First-principles data

Zn4Cu3Ag (P4/mmm, no. 123), +0.75% uniaxial deformation along [001]; r²SCAN+D3(BJ); volume per atom: 13.0 Å³ per atom
Zn2Hg3S5 (I-4m2, no. 119); MACE-MPA-0 (machine-learned potential); formation enthalpy: -0.39 eV per atom
C28H12F4N4O2S2 (P-1, no. 2); r²SCAN+D4; volume per atom: 11.0 Å³ per atom; vs expt.: volume = 11.58 Å³/atom (298 K, diffraction)
In2GaAl2BAs6 (P1), P1 order with 60% unlike pairs; PET-OMAD-S+D3(BJ) (machine-learned potential); volume per atom: 22.0 Å³ per atom
CuPtBa2 (Amm2, no. 38); SCAN; mean density of states in a window of roughly ±0.2 eV centred on EF: 0.611 states/eV per atom; average vF: 4.353 10⁵ m/s
Cu2CdGeTe4 (I-4), -1.5% biaxial strain in the (001) plane; SevenNet-l3i5 (machine-learned potential); elastic strain energy: 1.900 meV atom⁻¹; mean biaxial stress (tension positive): -0.691 GPa
Ga2CaSb (P4/mmm, no. 123); optPBE-vdW; volume per atom: 24.1 Å³ per atom
SnCu2BaS4 (I222, no. 23), under 2 GPa; PBEsol; calculated Eg: 0.58 eV; vs expt.: SnCu2BaS4 (phase not stated) at ambient pressure: band gap = 2.0 eV (approximate experimental value)
In4Al2Ca3 (C2/m, no. 12); HSEsol; calculated Eg: 0.00 eV
NaGdS2 (R-3m, no. 166); HSE06 (remark: doubtful: it includes the strain energy of another functional's geometry); formation enthalpy: -1.98 eV per atom
NbFePb2O6 (Fm-3m, no. 225), +2.4% uniaxial deformation along [110]; HSE06 (remark: not the ground state); largest single-site spin moment (m_max): 4.244 μ_B; elastic strain energy: 4.661 meV atom⁻¹; uniaxial tensile stress (negative in compression): 5.061 GPa; vs expt.: unstrained PbFe0.5Nb0.5O3 (alloy, rhombohedral perovskite, R3): ordered moment = 0.8 μB (polycrystal, for Fe, 77 K, neutron diffraction)
SrO2 (C2/c, no. 15), under +1.5% shear between [010] and [001]; M06-SX; calculated Eg (direct): 5.949 eV
Ni8IrTa2 (C2/m, no. 12), (001) plane strained biaxially by +1.5%, remaining dimensions unchanged; PET-OMat-S (machine-learned potential); elastic strain energy: 8.443 meV atom⁻¹; mean biaxial stress (tension positive): 7.044 GPa
Al2S3 (I41md, no. 109); PBEsol; Debye temperature (elastic): 344.6 K
Au2SrBa3O (C2/m, no. 12); MACE-MPA-0 (machine-learned potential); volume per atom: 33.3 Å³ per atom
AlMo5 (Cmmm); r2SCAN; volume per atom: 15.5 Å³ per atom